DFT results

[optB86b-vdW] TaSe3 (P21/m): atomic volume = 21.8 Å3/atom
[r²SCAN] Tb2Co2GeC (Immm): atomic volume = 16.8 Å3/atom
[PBEsol] Sr₂Cu₃Zn₈Al₆ (R-3m, no. 166): atomic volume = 16.1 Å3/atom
[r2SCAN+U] BaSrTh₂V₄O₁₂ (Pm, no. 6): atomic volume = 12.3 Å3/atom
[r²SCAN] BaFe2OS2 (Pmmn): atomic volume = 20.3 Å3/atom
[r²SCAN] AlC₂P (I-42d, no. 122): atomic volume = 10.5 Å3/atom
[PBEsol] Sc5Hf2N7 (Immm): atomic volume = 11.2 Å3/atom
[HSE06] Ag₃PSe₄ (P-43m, no. 215): atomic volume = 25.7 Å3/atom
[r²SCAN] Y₇ZrW₄N₁₆ (P-1, no. 2): atomic volume = 15.2 Å3/atom
[r²SCAN] WOs₂Al₃Ge₂ (P4/mmm, no. 123): atomic volume = 14.2 Å3/atom
[r2SCAN+rVV10] YAg3Te3 (R-3): atomic volume = 27.2 Å3/atom
[r2SCAN+rVV10] PbSb₂O₆ (lead metaantimonate) (P-31m, no. 162): atomic volume = 14.5 Å3/atom; vs experiment: volume = 14.49 Å³/atom (diffraction)
[vdW-DF3-opt2] TaS₃ (tantalum trisulfide) (Pnma, no. 62): atomic volume = 17.9 Å3/atom; vs experiment: TaS3 (P21/m): volume = 18.55 Å³/atom (293 K, diffraction)
[r2SCAN+rVV10] Ge₄Se₃S (P-1, no. 2): atomic volume = 23.0 Å3/atom
[r2SCAN+D4] PbBi₃ (R-3m, no. 166): atomic volume = 34.1 Å3/atom
[r²SCAN] Sc8MgRu12Sn3 (I4/mmm): atomic volume = 16.1 Å3/atom